{"formula": "tetragonal Ge1 Si2", "sg": "#119", "case": "+2% [001] uniaxial strain", "xc": "DFT-PBEsol", "CBM effective mass [m₀]": 0.27}
{"formula": "tetragonal Li2 O6 Pb1 W1", "sg": "#83", "xc": "r²SCAN+rVV10", "average volume per atom [A^3/atom]": 11.9}
{"formula": "monoclinic Pt1 S4 Ti1", "sg": "#10", "xc": "PBE+D3(BJ)", "average volume per atom [A^3/atom]": 18.2}
{"formula": "Rb2Fe3HfF12", "sg": "C2/m", "xc": "PBE+U", "magnetic moment per atom [Bohr magnetons per atom]": 0.22}
{"formula": "rhombohedral ordered Sn0.25Ge0.625Si0.125", "sg": "#160", "case": "-2% (0001) biaxial strain", "xc": "DFT (LDA)", "D(E) averaged from about 0.2 eV below to about 0.2 eV above EF [states/eV per atom]": 0.170}
{"formula": "trigonal C3 Nb1 Ta1 Ti1", "sg": "#164", "xc": "DFT (LDA)", "D(E) averaged from about 0.4 eV below to about 0.4 eV above EF [states/eV per atom]": 0.315}
{"formula": "trigonal Al2 La1 O6 Y1", "sg": "#164", "xc": "DFT-r2SCAN", "calculated Eg^dir [eV]": 4.400}
{"formula": "SnGe2Si3N8", "sg": "Pm", "case": "-1.2% biaxial strain in the (001) plane", "xc": "DFT-PBEsol", "average volume per atom [A^3/atom]": 11.7}
{"formula": "Ga1 P1", "case": "with the lattice vectors of InP", "xc": "DFT-PBEsol", "remark": "without LO-TO splitting", "top zone-centre optical mode [cm-1]": 276, "experiment": "unstrained Ga1 P1 (zincblende, F-43m): highest zone-centre phonon = 365 cm⁻¹ (quoted experimental phonon frequency)"}
{"formula": "4H-Cu", "sg": "#194", "xc": "PW91", "D(E) averaged from about 0.2 eV below to about 0.2 eV above EF [states/eV per atom]": 0.306, "avg. Fermi velocity vF [10⁵ m/s]": 9.822}
{"formula": "tetragonal In1 Si1", "sg": "#119", "case": "at 2 GPa", "xc": "PW91", "D(E) averaged from about 0.2 eV below to about 0.2 eV above EF [states/eV per atom]": 0.504, "avg. Fermi velocity vF [10⁵ m/s]": 10.13}
{"formula": "rhombohedral Hf1 O6 Pb2 Zr1", "sg": "#160", "case": "at 3 GPa", "xc": "RPBE", "CBM effective mass [m₀]": 0.35}
{"formula": "TaNb2N3", "sg": "Immm", "xc": "DFT-r2SCAN", "ΔEf [eV atom⁻¹]": -1.11}
{"formula": "monoclinic Ge2 Mo1 Si4 W2", "sg": "#8", "case": "-4.5% [010] uniaxial strain", "xc": "DFT-PBEsol", "length of lattice vector a [Å]": 8.635, "lattice parameter b [Å]": 3.086, "lattice parameter c [Å]": 9.859, "ρ [g/cm^3]": 9.855, "mean nearest-neighbor separation [Å]": 2.583, "shortest Ge–neighbor distance in the first coordination shell [Å]": 2.623}
{"formula": "trigonal ordered Cd0.5Zn0.5Te", "sg": "#156", "xc": "PET-MAD-S 1.6 (machine-learned potential)", "average volume per atom [A^3/atom]": 31.8}
{"formula": "demicheleite-(I) (BiSI)", "case": "-3% [100] uniaxial strain", "xc": "PET-OMAD-S+D3(BJ) (machine-learned potential)", "strain energy [meV per atom]": 3.492, "tension-positive uniaxial stress [GPa]": -1.398}